Computed values

formula & symmetry & system & functional & remark & result & experiment \\
\hline
Sr2TiSnO6 & Pmm2 & at 2.5 GPa & r²SCAN+D3(BJ)-ATM & - & calculated band gap 2.6 eV & - \\
MnSe & P63/mmc & +1.5% biaxial strain in the (10-10) plane & PBE & doubtful: the gap is so narrow that the bands may be crossed or inverted & calculated smallest direct gap 0.537 eV & MnSe (F-43m): band gap = 3.4 eV (film) \\
InFeO$_3$ & R32 & uniaxial strain ε = -1.5% along [0001] & PBE & - & lattice constant a 5.362 Å; lattice constant c 14.06 Å; density 6.224 g/cm³; mean distance to the nearest neighbour 2.047 Å; shortest distance from Fe to its first shell of neighbours 1.988 Å; longest distance from Fe to its first shell of neighbours 2.139 Å & - \\
ZrHfO4 & P-4m2 & +2% biaxial strain in the (001) plane & GW (G₀W₀@PBEsol) & - & calculated smallest direct gap 5.622 eV & - \\
CoBr$_2$ & - & 2D sheet, biaxial in-plane strain ε = +1.5% & PBEsol & - & mean distance to the nearest neighbour 2.542 Å; height between the outermost atoms 2.803 Å; shortest distance from Br to its first shell of neighbours 2.542 Å; longest distance from Br to its first shell of neighbours 2.542 Å & - \\
MgSn$_5$O$_6$ & Cm & at p = 20 GPa & LDA & - & calculated band gap 0.0 eV & - \\
Ru$_2$Co$_3$Si$_{10}$ & I4/mmm & - & PET-OMat-S (machine-learned potential) & - & volume 14 Å³/atom & - \\
ordered Sn$_{0.25}$Ge$_{0.25}$Si$_{0.5}$O$_2$ & Cmm2 & - & PBEsol & - & mean electron mass 0.31 m_e & - \\